| Formula | Space group | Case | Functional | Cell volume per atom [Å³/atom] | experimental value |
|---|---|---|---|---|---|
| orthorhombic Ba<sub>2</sub>IrPtIn<sub>4</sub> | Amm2 | +2% uniaxial deformation along [010] | PBEsol | 25.5 | - |
| monoclinic ordered SnZnTe<sub>0.75</sub>Se<sub>1.25</sub> | Cm | - | rev-vdW-DF2 | 28.5 | - |
| orthorhombic ZrHf<sub>2</sub>S | Cmcm | - | r2SCAN+SOC | 19.0 | - |
| cubic Ti<sub>2</sub>Pt<sub>6</sub>B | Fm-3m | - | SevenNet-l3i5 (machine-learned potential) | 15.2 | - |
| Ta3Ru | P4/mmm | - | PBEsol | 16.5 | - |
| monoclinic Cd<sub>4</sub>Zn<sub>2</sub>S<sub>3</sub>Te<sub>3</sub> | Cm | biaxially strained by +0.5% in the (001) plane | Stillinger-Weber (force field) | 27.2 | - |
| tetragonal PdNi<sub>2</sub>Cd | P4/mmm | - | PET-OMat-S (machine-learned potential) | 14.1 | - |
| TaPtTe4 | P2/m | - | r2SCAN+D3(BJ) | 27.5 | - |
| tetragonal Mg<sub>3</sub>BN<sub>3</sub> | P4/mmm | - | MACE-MPA-0 (machine-learned potential) | 10.9 | Mg3BN3 (P63/mmc): volume = 12.46 Å³/atom (diffraction) |
| tetragonal Ta<sub>8</sub>Mo | I4/mmm | - | r2SCAN | 17.7 | - |
| KRb3Li4Te4 | Amm2 | - | HSE06 | 31.9 | - |
| monoclinic Pb<sub>6</sub>S<sub>2</sub>SeTe<sub>3</sub> | C2/m | biaxially strained by -0.75% in the (001) plane | PBEsol | 29.6 | - |